Computed values

Task: estimate the r2SCAN+rVV10 result for CuHgPS4 (#33).
Answer: formation energy -0.28 eV per atom

Q: What does r2SCAN+U+rVV10 give for Cl5FV3 (#2)?
A: The calculated least direct gap is 2.89 eV.

Task: estimate the GGA-PBE result for Sc2Ni3Ge (scandium nickel germanide) (#194).
Answer: formation energy -0.66 eV per atom

Q: What does r²SCAN give for RbBaCuC4 (I4mm)?
A: The calculated band gap is 2.35 eV.

Task: estimate the r2SCAN+rVV10 result for Rb2Pd3S4 (Fddd).
Answer: volume 24.0 Å³ per atom

Q: What does r2SCAN+U give for NaFeF4 (sodium iron fluoride) (#15)?
A: The largest atomic moment is 3.99 μB, the magnetisation is 0.00 T and the lead of parallel spins over the best other order is -6.4 meV per magnetic atom.

Q: What does r2SCANh give for NaLa2TaO6 (sodium lanthanum tantalum oxide) (#146)?
A: The magnetic moment is 0.00 μB per atom.

Task: estimate the r²SCAN result for Lu4MgCo2Cd2 (P2/m).
Answer: density 9.13 g/cm³, energy above competing phases 67 meV/atom, cohesive energy 3.61 eV/atom and states at Fermi level 0.56 per eV per atom

Task: estimate the r²SCAN result for SrFeO(BO3) (P-6).
Answer: density 4.31 g/cm³, energy above competing phases 22 meV/atom and cohesive energy 5.96 eV/atom

Task: estimate the r²SCAN result for K4PbO3 (potassium lead oxide) (#2).
Answer: volume 22.8 Å³ per atom
In experiments on K4PbO3 (Pbca), the volume is 21.81 Å³/atom (diffraction).

Q: What does r²SCAN give for LaNb3O6 (lanthanum niobium oxide) (#148)?
A: The density is 5.54 g/cm³, the cohesive energy is 6.82 eV/atom and the states at Fermi level is 0.24 per eV per atom.

Q: What does GGA-PBE give for TaNiB (tantalum nickel boride) (#62)?
A: The bulk modulus is 273 GPa.

Task: estimate the r²SCAN result for Cr2Co3Ge2 (chromium cobalt germanide) (#160).
Answer: volume 12.6 Å³ per atom

Task: estimate the G₀W₀@HSE06 result for FeCrO3 (iron chromium oxide) (#148) (start: HSE06).
Answer: band gap by G0W0 from HSE06 3.04 eV, least direct gap within one spin by G0W0 from HSE06 3.10 eV, splitting of the conduction edge between the spins by G0W0 from HSE06 2.11 eV and splitting of the valence edge between the spins by G0W0 from HSE06 1.03 eV
In experiments on FeCrO3 (alloy, R-3c), the band gap is 1.67 eV (diffuse reflectance at room temperature).

Task: estimate the r²SCAN result for Ni2Be3Al (P6/mmm).
Answer: formation energy -0.33 eV per atom

Q: What does r²SCAN give for LiPtAs (lithium platinum arsenide) (#63)?
A: The density is 9.10 g/cm³, the cohesive energy is 3.98 eV/atom and the states at Fermi level is 0.26 per eV per atom.

Task: estimate the r²SCAN result for Li2IrO4 (lithium iridium oxide) (#13).
Answer: lead of parallel spins over the best other order -240 meV per magnetic atom

Task: estimate the r2SCAN+D4 result for C5H2N3Cl (Cm).
Answer: calculated least direct gap 3.34 eV

Task: estimate the r2SCAN+rVV10 result for Li2TcBr6 (lithium technetium bromide) (#162).
Answer: formation energy -1.03 eV per atom

Q: What does GGA-PBE give for WS2 (Pma2)?
A: The volume is 22.9 Å³ per atom.
In the lab, WS2 (R3m) shows a volume of 17.74 Å³/atom (diffraction).

Q: What does r²SCAN give for BeV2O6 (I-42d)?
A: The magnetic moment is 0.00 μB per atom.

Task: estimate the r²SCAN result for B3H3K (#225).
Answer: formation energy -0.35 eV per atom

Q: What does GGA-PBE give for LaCu2SbS4 (P21)?
A: The magnetic moment is 0.00 μB per atom.

Q: What does r²SCAN give for Al2Ba3La2O11 (#139)?
A: The energy above competing phases is 47 meV/atom.

Task: estimate the G₀W₀@r2SCAN result for RbTlSe2 (I4/mcm) (start: r²SCAN).
Answer: least direct gap by G0W0 from r2SCAN 2.33 eV and excess of the least direct gap over the band gap by G0W0 from r2SCAN 0.03 eV

Q: What does r2SCAN+U+rVV10 give for I4Mn3Te (#160)?
A: The calculated least direct gap is 2.77 eV.

Task: estimate the r2SCAN linear response result for CaMnAs2 (calcium manganese arsenide) (#11).
Answer: Curie-Weiss temperature by linear response -2766 K

Task: estimate the r²SCAN result for Be3Ti7N9 (beryllium titanium nitride) (#156).
Answer: magnetic moment 0.00 μB per atom

Task: estimate the r2SCAN+rVV10 result for SmSI-type ClHfN.
Answer: volume 16.9 Å³ per atom

Task: estimate the r²SCAN result for SrNiRhSi2 (strontium nickel rhodium silicide) (#119).
Answer: formation energy -0.72 eV per atom

Task: estimate the HSE result for BaCa2F6 (barium calcium fluoride) (#164).
Answer: formation energy -4.02 eV per atom

Q: What does r²SCAN give for B2CaO4 (#5)?
A: The formation energy is -2.88 eV per atom.
Experiment gives B2CaO4 (Pbcn) a formation enthalpy of -2022.1 kJ/mol (298 K).